Simulation summary

At the r²SCAN level, TiPdGe (space group No. 62) (biaxially strained by -1% in the (100) plane) shows a lattice constant a of 6.466 angstrom, a lattice parameter b of 3.807 angstrom, a cell parameter along the c axis of 7.479 angstrom, a calculated density of 8.187 g cm⁻³, a mean NN distance of 2.510 angstrom and a shortest bond length from Ge to its first coordination sphere of 2.439 angstrom. In experiments on TiPdGe (Pnma), a = 6.371, b = 3.857, c = 7.537 Å (X-ray diffraction, on the paper's own axes).
According to r²SCAN, Sn2CrTe2F2 (space group P-4m2) (+4.5% biaxial strain in the (001) plane) (remark: not the ground state) has a lattice constant a of 4.245 angstrom, a cell parameter along the c axis of 9.349 angstrom, a calculated density of 5.742 g cm⁻³, a mean NN distance of 2.625 angstrom, a shortest bond length from Sn to its first coordination sphere of 2.534 angstrom and a largest Sn–ligand distance in the first coordination shell of 2.534 angstrom.
According to r²SCAN+D3(BJ), C9H4Cl3IO (space group P-1) (at 1.5 GPa) has a lattice constant a of 3.973 angstrom, a lattice parameter b of 10.01 angstrom, a cell parameter along the c axis of 12.88 angstrom, a calculated density of 2.464 g cm⁻³, a mean NN distance of 1.333 angstrom and a shortest bond length from Cl to its first coordination sphere of 1.716 angstrom. In experiments on C9H4Cl3IO (P-1), a = 4.266, b = 10.494, c = 13.381 Å (single crystal, 296 K, single-crystal X-ray diffraction, on the paper's own axes).
According to r²SCAN, GaBi (gallium bismuthide) (space group No. 87) has a lattice constant a of 11.36 angstrom, a cell parameter along the c axis of 3.239 angstrom, a calculated density of 8.857 g cm⁻³, a mean NN distance of 2.905 angstrom, a shortest bond length from Bi to its first coordination sphere of 3.002 angstrom and a largest Bi–ligand distance in the first coordination shell of 3.904 angstrom.
At the r²SCAN level, Mg3Y4Co2 (space group No. 10) shows a lattice constant a of 7.530 angstrom, a lattice parameter b of 3.690 angstrom, a cell parameter along the c axis of 8.245 angstrom, a calculated density of 4.215 g cm⁻³, a mean NN distance of 2.763 angstrom and a lattice angle β of the conventional cell of 110.0 degrees.
According to r²SCAN, ordered W0.5Mo0.5Ru (space group No. 123) has a lattice constant a of 2.772 angstrom, a cell parameter along the c axis of 7.653 angstrom, a calculated density of 13.61 g cm⁻³ and a mean NN distance of 2.738 angstrom.
At the r²SCAN level, Nb4CoPt3Al4 (space group No. 6) shows a lattice constant a of 6.585 angstrom, a lattice parameter b of 3.768 angstrom, a cell parameter along the c axis of 7.473 angstrom, a calculated density of 10.06 g cm⁻³, a mean NN distance of 2.513 angstrom and a lattice angle β of the conventional cell of 90.61 degrees.
At the r²SCAN+D3(BJ) level, C6H13ClN2 (space group No. 36) (2 GPa) shows a lattice constant a of 6.765 angstrom, a cell parameter along the c axis of 9.406 angstrom, a calculated density of 1.556 g cm⁻³, a mean NN distance of 1.142 angstrom, a shortest bond length from H to its first coordination sphere of 1.053 angstrom and a largest H–ligand distance in the first coordination shell of 1.089 angstrom. As measured, C6H13ClN2 (Cmc21) has a = 7.263, b = 10.065, c = 10.079 Å (120 K, diffraction, on the paper's own axes).
According to r²SCAN, Sc4ZrFe5 (space group No. 123) (2 GPa) (remark: doubtful: the cell's symmetry or starting geometry may have kept it from a lower structure) has a lattice constant a of 3.133 angstrom, a cell parameter along the c axis of 16.82 angstrom, a calculated density of 5.535 g cm⁻³, a mean NN distance of 2.772 angstrom, a shortest bond length from Sc to its first coordination sphere of 2.777 angstrom and a largest Sc–ligand distance in the first coordination shell of 2.808 angstrom.
At the r²SCAN+D3(BJ) level, C9H6FeO8 (space group No. 2) (remark: doubtful) shows a lattice constant a of 6.305 angstrom and a cell parameter along the c axis of 10.63 angstrom.
At the r²SCAN level, ordered TlBr0.8I0.2 (space group No. 12) (biaxially strained by -1.5% in the (001) plane) shows a lattice constant a of 15.56 angstrom, a lattice parameter b of 4.712 angstrom, a cell parameter along the c axis of 11.96 angstrom, a calculated density of 6.420 g cm⁻³, a mean NN distance of 3.329 angstrom and a shortest bond length from Tl to its first coordination sphere of 3.306 angstrom.
At the r²SCAN level, Ca2N2S (space group No. 15) shows a lattice constant a of 13.74 angstrom, a lattice parameter b of 3.925 angstrom, a cell parameter along the c axis of 6.746 angstrom, a calculated density of 2.663 g cm⁻³, a mean NN distance of 1.998 angstrom and a lattice angle β of the conventional cell of 106.0 degrees.